First-principles data

Within hybrid DFT (HSE06), AgMgGaF6 [Imma] is found to have a calculated E_gap of 4.88 eV. Within r²SCAN+U, LiNiF4 [P2] (remark: the magnetic order is undecided) is found to have a net magnetic moment μ of 0.00 μB/atom. Within r²SCAN+rVV10, CsK3Te (cesium potassium telluride) [Pm-3m] is found to have an atomic volume of 65.5 Å³/atom. Within DFT (r2SCAN), lutetium monotelluride [P-6m2] is found to have a density of 9.09 g/cm^3, an atomisation energy per atom of 4.60 eV atom⁻¹ and a N(E_F) of 0.38 per eV per atom. bismuthyl fluoride [I4/m] was studied in hybrid DFT (HSE06), where its calculated direct gap E_g^dir equals 4.74 eV, its density equals 6.11 g/cm^3 and its signed distance to the hull of all other phases (positive above) equals 44 meV per atom. Experimentally, BiOF (P4/nmm) has a band gap of 3.6 eV (approximate value). Experimentally, BiOF (zavaritskite, P4/nmm) has a density of 9 g/cm³ (synthetic). Within r²SCAN linear response, mean field, Na2OsTaO6 (sodium osmium tantalum oxide) [P21/c] (transition: Néel) is found to have a Néel temperature in the mean-field approximation (linear response) of 1025 K. Within r²SCAN+U+rVV10, Fe3O2Br5 [Pmn21] is found to have an E_form of -0.87 eV atom⁻¹. Within hybrid DFT (HSE06), KMnAs [P4/nmm] is found to have a calculated direct gap E_g^dir of 1.79 eV. GeWO3 [C2/m] was studied in r²SCAN+rVV10, where its density equals 7.50 g/cm^3, its atomisation energy per atom equals 5.93 eV atom⁻¹ and its N(E_F) equals 0.083 per eV per atom. Within r²SCAN+rVV10, Ru2ClF5 [C2] is found to have an E_form of -1.66 eV atom⁻¹. BaAlGeH [Cc] was studied in hybrid DFT (HSE06), where its calculated direct gap E_g^dir equals 1.05 eV and its density equals 4.80 g/cm^3. LiNdS2 [I41/amd] was studied in DFT (r2SCAN), where its density equals 3.94 g/cm^3 and its signed distance to the hull of all other phases (positive above) equals 22 meV per atom. Within DFT-PBE, europium(II) molybdate [I41/a] is found to have a calculated E_gap of 0.00 eV. Within DFT (r2SCAN), TiFeH2 (titanium iron hydride) [Cmmm] is found to have a density of 5.72 g/cm^3, a signed distance to the hull of all other phases (positive above) of 161 meV per atom, an atomisation energy per atom of 3.75 eV atom⁻¹ and a N(E_F) of 0.39 per eV per atom. In the lab, TiFeH2 (phase not stated) shows a density of 5.47 g/cm³. Within r²SCAN+rVV10, Hg4CdO5 (mercury cadmium oxide) [C2] is found to have an E_form of -0.62 eV atom⁻¹. ZnGd2GeO6 [P21/c] was studied in DFT (r2SCAN), where its atomic volume equals 11.3 Å³/atom. monoclinic rhenium(IV) oxide was studied in DFT-PBE, where its atomic volume equals 11.0 Å³/atom. In experiments on ReO2 (Pbcn), the volume is 10.41 Å³/atom (diffraction). Ca2Rh3B (calcium rhodium boride) [R-3m] was studied in DFT (r2SCAN), where its E_form equals -0.34 eV atom⁻¹. CsCr2F5 (cesium chromium fluoride) [Cmmm] was studied in r²SCAN+U, where its E_form equals -2.79 eV atom⁻¹. ThFeSi (thorium iron silicide) [I41md] (transition: Néel) was studied in PBE linear response, Monte Carlo, where its linear-response Néel temperature T_N equals 130 K. Cu2Be3Te4 (copper beryllium telluride) [P-43m] was studied in hybrid DFT (HSE06), where its calculated E_gap equals 1.52 eV. Ir2SbAsTe2 [P21] was studied in r²SCAN+rVV10, where its atomic volume equals 20.9 Å³/atom. rubidium silver bismuth chloride [Fm-3m] was studied in r²SCAN+rVV10, where its atomic volume equals 30.2 Å³/atom. TaOsGe (tantalum osmium germanide) [Pnma] was studied in DFT-PBE, where its density equals 15.55 g/cm^3, its signed distance to the hull of all other phases (positive above) equals 25 meV per atom, its atomisation energy per atom equals 6.94 eV atom⁻¹ and its N(E_F) equals 0.64 per eV per atom. Within DFT (r2SCAN), NaMgPdH6 (sodium magnesium palladium hydride) [F-43m] is found to have an E_form of -0.12 eV atom⁻¹. Within DFT-PBE, VCr2P (vanadium chromium phosphide) [I-4] is found to have a density of 6.38 g/cm^3, a signed distance to the hull of all other phases (positive above) of 37 meV per atom, an atomisation energy per atom of 4.73 eV atom⁻¹ and a N(E_F) of 1.04 per eV per atom. Within DFT (r2SCAN), Mg4SnP4 (magnesium tin phosphide) [P-43m] is found to have an atomic volume of 23.1 Å³/atom. Within DFT-PBE, SrCeN2 (strontium cerium nitride) [R-3m] is found to have a bulk elastic modulus of 115 GPa. Tl2PbO2 [Pnma] was studied in r²SCAN+rVV10, where its density equals 9.42 g/cm^3, its signed distance to the hull of all other phases (positive above) equals 39 meV per atom and its atomisation energy per atom equals 3.58 eV atom⁻¹. Within DFT (r2SCAN), Na2TiO2S [C2/c] is found to have an E_form of -2.29 eV atom⁻¹. Within DFT (r2SCAN), Mg2MoB5 (magnesium molybdenum boride) [Amm2] (spin-unpolarized) is found to have a density of 4.08 g/cm^3, an atomisation energy per atom of 5.03 eV atom⁻¹ and a N(E_F) of 0.25 per eV per atom. Within DFT (r2SCAN), EuH2B2O5 [Cm] is found to have an atomic volume of 10.0 Å³/atom.